{"compound": "In4GaAlSb6", "space_group": "Cm", "method": "PET-OMat-S+D3(BJ) (machine-learned potential)", "lowest optical phonon frequency at Γ (imaginary shown as negative) [cm-1]": 26.15}
{"compound": "Ba3SrO2I4", "space_group": "Cm", "method": "GGA-PBE", "conduction-band effective mass [m0]": 0.59}
{"compound": "β-indium(III) sulfide", "system": "(001) in-plane biaxial strain of -1.5%", "method": "DFT-LDA", "conduction-band effective mass [m0]": 0.15}
{"compound": "ZrNbCN", "space_group": "R3m", "method": "GGA-PBEsol", "lattice constant a [Å]": 3.181, "c [Å]": 15.64, "ρ [g/cm^3]": 7.641, "average nearest-neighbour interatomic distance [Å]": 2.231}
{"compound": "Ga3PAs2", "space_group": "Imm2", "method": "DFT-LDA", "bulk modulus [GPa]": 80}
{"compound": "CdMnTe2", "space_group": "Cm", "system": "(001) in-plane biaxial strain of -1.5%", "method": "GGA-PBE", "remark": "doubtful", "conduction-band effective mass [m0]": 0.18}
{"compound": "K2NiF5", "space_group": "C2/m", "method": "PBE+U", "average volume per atom [Å³/atom]": 15.3}
{"compound": "PbSiGe2", "space_group": "P3m1", "system": "(11-20) in-plane biaxial strain of -2%", "method": "GGA-PBEsol", "near-Fermi-level density of states (DOS, window half-width ≈ 0.2 eV) [states/eV per atom]": 0.185, "energy relative to the unstrained structure [meV/atom]": 6.205, "mean in-plane normal stress in the tension-positive convention [GPa]": -1.933}
{"compound": "NbSe2", "space_group": "P63/mmc", "system": "at 2 GPa", "method": "PBE+D3(BJ)", "average volume per atom [Å³/atom]": 19.9, "observed": "NbSe2 (P63/mmc) at ambient pressure: volume = 21.44 Å³/atom (diffraction)"}
{"compound": "WS2", "system": "sheet", "method": "GGA-PBEsol", "lattice constant a [Å]": 3.146, "average nearest-neighbour interatomic distance [Å]": 2.399, "height difference Δz between the highest and lowest atoms [Å]": 3.134}
{"compound": "ZnGeN2 (zinc germanium nitride)", "space_group": "P2_1/c", "system": "uniaxial strain ε = +2% along [100]", "method": "GGA-PBE", "longest Zn–neighbour distance in the first coordination sphere [Å]": 2.127, "mean strain normal to the load axis [%]": -0.472}
{"compound": "MgMnO2", "space_group": "R-3m", "method": "GGA-PBEsol", "remark": "not the ground state", "ΔEf [eV per atom]": -2.00}
{"compound": "B1 aluminum arsenide", "method": "DFT-LDA", "remark": "doubtful: it includes the strain energy of another functional's geometry", "total energy with respect to the Pa-3 structure [meV/atom]": 84.50}
{"compound": "Ag3Au", "space_group": "P4/mmm", "method": "r²SCAN", "remark": "doubtful: it includes the strain energy of another functional's geometry", "ΔEf [eV per atom]": -0.03}
{"compound": "Zr4SSe7", "space_group": "Pm", "method": "r²SCAN+D3(BJ)", "ΔEf [eV per atom]": -1.61}
{"compound": "hexagonal silver(I) oxide", "space_group": "P-3m1", "method": "DFT-LDA", "lowest optical phonon frequency at Γ (imaginary shown as negative) [cm-1]": 135.1}